First-principles data

optB86b-vdW gives Ag3As (Pmm2) (-1% biaxial strain in the (001) plane) a D(E) averaged from about 0.2 eV below to about 0.2 eV above E_F of 0.318 states/eV per atom, an average v_F of 7.296 10⁵ m/s, a strain energy of 1.029 meV per atom and an average in-plane normal stress (+ tensile, − compressive) of -0.987 GPa.
PBE gives Sr2TiNbO6 (P4/mmm) (-2.4% uniaxial strain along [001]) a D(E) averaged from about 0.2 eV below to about 0.2 eV above E_F of 0.190 states/eV per atom.
LDA gives Sn2GeGa5 (P3m1) a D(E) averaged from about 0.2 eV below to about 0.2 eV above E_F of 0.442 states/eV per atom.
r2SCAN gives Hf2TaNbC4 (C2/m) a D(E) averaged from about 0.2 eV below to about 0.2 eV above E_F of 0.283 states/eV per atom.
PBE predicts that LaYTi2O6 (lanthanum yttrium titanium oxide) (P4/mmm) has a D(E) averaged from about 0.2 eV below to about 0.2 eV above E_F of 0.373 states/eV per atom.
TPSS predicts that B2 ScRu (Pm-3m) has a D(E) averaged from about 0.2 eV below to about 0.2 eV above E_F of 0.857 states/eV per atom and an average v_F of 5.489 10⁵ m/s.
r2SCAN predicts that FePdPt2 intermetallic (I4/mmm) has a D(E) averaged from about 0.2 eV below to about 0.2 eV above E_F of 0.682 states/eV per atom, an average v_F of 3.900 10⁵ m/s, a spin polarisation of the electronic states near the Fermi level of -16.62 % and a maximum local spin moment of 3.414 Bohr magnetons.
AM05 gives dicalcium cuprate (Immm) a D(E) averaged from about 0.2 eV below to about 0.2 eV above E_F of 0.116 states/eV per atom.
PW91 gives ordered Si0.5Ge0.5 (I-4m2) a D(E) averaged from about 0.2 eV below to about 0.2 eV above E_F of 0.381 states/eV per atom and an average v_F of 13.16 10⁵ m/s.
SCAN predicts that MoPd2NiGe2 (molybdenum palladium nickel germanide) (P-4m2) ((100) in-plane biaxial strain of -2.4%) (remark: doubtful: the cells may differ in a second way, such as a distortion that only some of them made, so their differences needn't come from the stated change) has a D(E) averaged from about 0.2 eV below to about 0.2 eV above E_F of 0.974 states/eV per atom.
LDA predicts that CdSnP2 (R3m) (-2.4% uniaxial strain along [1-100]) has a D(E) averaged from about 0.2 eV below to about 0.2 eV above E_F of 0.137 states/eV per atom, a strain energy of 2.073 meV per atom and a uniaxial normal stress (compression negative) of -1.177 GPa.
PBE gives SrAl2Si2 (strontium aluminum silicide) (P-3m1) ((0001) in-plane biaxial strain of -3%) a D(E) averaged from about 0.2 eV below to about 0.2 eV above E_F of 0.131 states/eV per atom, a strain energy of 20.32 meV per atom and an average in-plane normal stress (+ tensile, − compressive) of -5.046 GPa.
PBEsol predicts that Ba2TiVS6 (barium titanium vanadium sulfide) (P-3m1) (remark: doubtful) has a D(E) averaged from about 0.2 eV below to about 0.2 eV above E_F of 0.291 states/eV per atom.
optB88-vdW gives Pt4SiGe3 (Pm) a D(E) averaged from about 0.2 eV below to about 0.2 eV above E_F of 0.275 states/eV per atom.
PBE predicts that L12 FePt3 (Pm-3m) (remark: not the ground state) has a D(E) averaged from about 0.2 eV below to about 0.2 eV above E_F of 1.107 states/eV per atom, an average v_F of 3.172 10⁵ m/s, a spin polarisation of the electronic states near the Fermi level of -36.29 % and a maximum local spin moment of 3.259 Bohr magnetons. Experiment gives it an ordered moment of 3.3 μB (Cu3Au type, for Fe, atomically ordered, neutron diffraction).
PBE gives BaZrGa2Pb2 intermetallic (Amm2) a D(E) averaged from about 0.2 eV below to about 0.2 eV above E_F of 0.552 states/eV per atom.
PBEsol predicts that AgCuPdBi intermetallic (F-43m) has a D(E) averaged from about 0.2 eV below to about 0.2 eV above E_F of 0.271 states/eV per atom, an average v_F of 7.905 10⁵ m/s, a C11 of 109.2 GPa, a C12 of 117.2 GPa and a C44 of 22.58 GPa.
RPBE predicts that Fe3Co2Pd (P4/mmm) has a D(E) averaged from about 0.2 eV below to about 0.2 eV above E_F of 0.642 states/eV per atom, a spin polarisation of the electronic states near the Fermi level of -56.21 % and a maximum local spin moment of 2.939 Bohr magnetons.
r²SCAN+D3(BJ) predicts that bismuth (Pmma) (initial space group: Pmma) (remark: doubtful) has a D(E) averaged from about 0.2 eV below to about 0.2 eV above E_F of 0.503 states/eV per atom.
PBEsol predicts that La2ScFeO6 (P4/mmm) has a D(E) averaged from about 0.2 eV below to about 0.2 eV above E_F of 0.358 states/eV per atom, a spin polarisation of the electronic states near the Fermi level of -75.58 % and a maximum local spin moment of 2.139 Bohr magnetons.
LDA predicts that GeSn2C3 (P3m1) has a D(E) averaged from about 0.2 eV below to about 0.2 eV above E_F of 0.241 states/eV per atom.
SCAN predicts that a two-dimensional structure of PdPtAsI (biaxial in-plane strain ε = +1%) has a D(E) averaged from about 0.2 eV below to about 0.2 eV above E_F of 0.323 states/eV per atom.
LDA gives a sheet of FePS4 (on the lattice of NiPS4) a D(E) averaged from about 0.2 eV below to about 0.2 eV above E_F of 0.601 states/eV per atom, a spin polarisation of the electronic states near the Fermi level of -95.98 % and a maximum local spin moment of 0.811 Bohr magnetons.
PBE predicts that B20 manganese monosilicide ((111) in-plane biaxial strain of +2%) has a D(E) averaged from about 0.2 eV below to about 0.2 eV above E_F of 0.649 states/eV per atom, a spin polarisation of the electronic states near the Fermi level of -50.50 %, a maximum local spin moment of 1.044 Bohr magnetons, a strain energy of 12.08 meV per atom and an average in-plane normal stress (+ tensile, − compressive) of 8.182 GPa. Experiment gives unstrained MnSi (cubic B20, P213) an ordered moment of 0.4 μB (for Mn, 0 K).
PBEsol predicts that RbNb2O5 (rubidium niobium oxide) (Cmmm) ((001) in-plane biaxial strain of -1.5%) has a D(E) averaged from about 0.2 eV below to about 0.2 eV above E_F of 0.191 states/eV per atom, a strain energy of 8.795 meV per atom and an average in-plane normal stress (+ tensile, − compressive) of -7.386 GPa.
PBE predicts that ScHfN2F (P-6m2) has a D(E) averaged from about 0.2 eV below to about 0.2 eV above E_F of 0.297 states/eV per atom.
rev-vdW-DF2 gives Sc3GaC (Pm-3m) (remark: doubtful) a D(E) averaged from about 0.2 eV below to about 0.2 eV above E_F of 0.160 states/eV per atom.
PBE+D3(BJ) predicts that AuBiSe2 (gold bismuth selenide) (P3m1) (at p = 2 GPa) has a D(E) averaged from about 0.2 eV below to about 0.2 eV above E_F of 0.276 states/eV per atom.
r2SCAN predicts that PtTe (platinum telluride) (P6_3mc) has a D(E) averaged from about 0.2 eV below to about 0.2 eV above E_F of 0.741 states/eV per atom and an average v_F of 5.959 10⁵ m/s.
RPBE gives ZrTa3Si4 (Pmm2) (at 4.5 GPa) a D(E) averaged from about 0.2 eV below to about 0.2 eV above E_F of 0.405 states/eV per atom.
PBE predicts that MgFeO3 (magnesium iron oxide) (R-3) has a D(E) averaged from about 0.2 eV below to about 0.2 eV above E_F of 0.594 states/eV per atom, a spin polarisation of the electronic states near the Fermi level of -100 % and a maximum local spin moment of 1.701 Bohr magnetons.
PBE gives HfZr2NbSi4 (Pmm2) a D(E) averaged from about 0.2 eV below to about 0.2 eV above E_F of 0.492 states/eV per atom.